| formula | symmetry | system | experimental value | theory | remark | highest optical phonon frequency at Γ [cm⁻¹] |
|---|---|---|---|---|---|---|
| LuScAu2O6 | P2/m | +4.5% biaxial strain in the (100) plane | - | PET-MAD-S 1.6 (machine-learned potential) | without LO-TO splitting | 732 |
| Ta2Co | I4/mcm | -3% biaxial strain in the (001) plane | - | r2SCAN meta-GGA | without LO-TO splitting | 316 |
| SrClI | P4/nmm | on the lattice of SrBrI | - | r2SCAN meta-GGA | without LO-TO splitting | 180 |
| AgNbSe₃ | Cmcm | - | - | r2SCAN meta-GGA | without LO-TO splitting | 268 |
| D1a Ni₄W | - | +1.2% uniaxial strain along [110] | - | GGA-PBEsol | without LO-TO splitting | 271 |
| Bi₂O₆PbSn | R3 | - | - | r2SCAN meta-GGA | without LO-TO splitting | 573 |
| Fe₅Mn₃ | R32 | - | - | r2SCAN meta-GGA | without LO-TO splitting | 371 |
| AlHf₂Rh₆Sc₃ | Immm | -1.2% biaxial strain in the (010) plane | - | GGA-PBEsol | without LO-TO splitting | 279 |
| wurtzite zinc monoxide | - | +0.5% uniaxial strain along [1-100] | ZnO (P63mc): highest zone-centre phonon = 552 cm⁻¹ (the silent B1 mode, at 10 K, by inelastic neutron scattering, on a single crystal) | optB88-vdW | without LO-TO splitting | 548 |
| Rb₄SeTe | P4/mmm | - | - | r2SCAN meta-GGA | without LO-TO splitting | 97 |
| YScTi | I4mm | - | - | SevenNet-l3i5 (machine-learned potential) | without LO-TO splitting | 211 |
| LiRhS₂ | P3̄m1 | - | - | r2SCAN+D3(BJ)-ATM | without LO-TO splitting | 329 |
| HgTe₄Zn₃ | Amm2 | - | - | GGA-PBEsol | without LO-TO splitting | 179 |
| HfTiNiSi3 | Amm2 | - | - | r2SCAN meta-GGA | without LO-TO splitting | 407 |
| L12 AlPt₃ | - | - | - | DFT-LDA | without LO-TO splitting | 224 |
| KO₄TaTl₂ | Cm | - | - | GGA-PBEsol | without LO-TO splitting | 834 |